First-principles data

Formula & Space group & System & Theory & Remark & Result & lab value \\
\hline
Ba2Mg6Sn3 & P-62m & (10-10) surface, 7.6 Å film & HSE06 & - & mean density of states in a window of roughly ±0.2 eV centred on EF 0.289 states/eV per atom & - \\
monoclinic ordered Zr1.5Ti1.5TaSi4 & Pm & - & HSE06 & - & mean density of states in a window of roughly ±0.4 eV centred on EF 0.387 states/eV per atom & - \\
Y3Sc5C2N2S4 & Cm & - & HISS & - & mean density of states in a window of roughly ±0.4 eV centred on EF 0.209 states/eV per atom; mixing energy relative to Y4CNS2 and Sc4CNS2 in the P2/m structure 38.20 meV atom⁻¹ & - \\
orthorhombic CuRb2Se4Ta(0 1 0) surface & Fddd & 6.9 Å thick layer & optB88-vdW & doubtful: it includes the strain energy of another functional's geometry & surface energy 0.32 J/m^2 & - \\
monoclinic Ge3SiSn3 & Cm & neutral interstitial H atom, supercell size: 42 atoms, reference: pure elements & rSCAN & doubtful: it includes the strain energy of another functional's geometry & formation energy E_f 0.84 eV & - \\
tetragonal AsFeO6Sr2 & I4/m & Co-on-Fe substitution, 1 of 4 replaced & r²SCAN & not the ground state; doubtful & cell spin magnetic moment 19 Bohr magnetons; max. atomic spin moment ms 4.025 Bohr magnetons & - \\
hexagonal CrV5(10-10) surface & P6_3/mmc & 12.8 Å thick layer & HSE12s & doubtful: it includes the strain energy of another functional's geometry & surface energy 2.94 J/m^2 & - \\
CoPt6Sn & P4/mmm & neutral Co-on-Sn antisite, 32-atom cell & r²SCAN & - & mean density of states in a window of roughly ±0.4 eV centred on EF 0.758 states/eV per atom; spin polarization ratio near the Fermi energy -3.16 %; max. atomic spin moment ms 2.413 Bohr magnetons & - \\
triclinic In2LaPd8 & P-1 & - & r²SCAN & - & mean density of states in a window of roughly ±0.4 eV centred on EF 0.389 states/eV per atom & - \\
hexagonal ordered TaW0.5Mo0.5Se4 & P-6m2 & - & LAK & - & mean density of states in a window of roughly ±0.4 eV centred on EF 0.340 states/eV per atom & - \\
rhombohedral CsHSe & R3m & - & r²SCAN & - & lattice parameter a 5.708 Å; cell length c 10.91 Å & - \\
ZrInSeS & R3m & Hf substituting for Zr, 1 in 7 & rev-vdW-DF2 & doubtful: the cells may differ in a second way, such as a distortion that only some of them made, so their differences needn't come from the stated change & mean density of states in a window of roughly ±0.4 eV centred on EF 0.395 states/eV per atom & - \\
Mn2Fe3Pd3Ni2 & P4mm & - & SevenNet-0 (machine-learned potential) & not the ground state; doubtful: it relaxed to a cell whose proportions differ from the given one's by over 8% & polycrystalline shear modulus in the Voigt-Reuss-Hill approximation 55.25 GPa; Young's modulus (Voigt–Reuss–Hill average) 145.8 GPa; C11 281.3 GPa; C12 63.25 GPa; C13 81.82 GPa; C33 203.0 GPa & - \\
ZrTiSnS6 & - & Sb substituting for S (site 1 of 2) in a sheet, 1 in 24 & r²SCAN+rVV10 & - & substitution energy 2.18 eV & - \\
triclinic strontium magnesium molybdate (Sr2MgMoO6) & P-1 & Se-on-O substitution (site 1 of 3), 1 of 18 replaced & MGGAC & - & calculated largest gap near EF 1.964 eV; calculated energy separation between the highest filled and lowest empty states 1.964 eV & undoped Sr2MgMoO6 (P-1): optical gap = 2.7 eV (at room temperature, from the onset of optical absorption) \\
tetragonal GeScZr(0 0 1) surface & P4/nmm & 7.5 Å thick layer & HSE06 & doubtful: it includes the strain energy of another functional's geometry & surface energy 1.01 J/m^2 & - \\
Mg9InGa2 & P4/mmm & Ge substituting for Ga, 12.5% Ge & HSE06 & - & mean density of states in a window of roughly ±0.4 eV centred on EF 0.345 states/eV per atom & - \\
orthorhombic ordered In0.4Al0.6P0.4As0.6 & Imm2 & - & r²SCAN & - & lattice parameter a 4.064 Å; lattice parameter b 4.075 Å; cell length c 28.88 Å & - \\
rhombohedral MgO6Si2Sn & R3 & free-standing 2D crystal, layer count 1 & LDA & doubtful & ionization potential (IP) 4.85 eV & - \\
NiAgAl3 & P3m1 & neutral Ag vacancy, 45-atom cell & HSE06 & - & mean density of states in a window of roughly ±0.4 eV centred on EF 0.177 states/eV per atom & - \\
MgHf2Ni2 & - & (100) film, about 7 Å thick (on the ordered crystal's own axes), with Sc for the outermost Hf & HISS & - & E_vac − EF 3.61 eV & - \\
monoclinic FeNbTa2Zr2 & C2/m & - & r²SCAN & - & volume per atom 18.6 Å3/atom & - \\
NbNi2Sn & Fm-3m & neutral Sn-on-Nb antisite, 32-atom cell, from the pure elements & PBEsol & - & formation energy E_f 0.91 eV & - \\
tetragonal AlAu2Pd2 & I4/mmm & - & PBEsol & - & compression modulus 177 GPa & - \\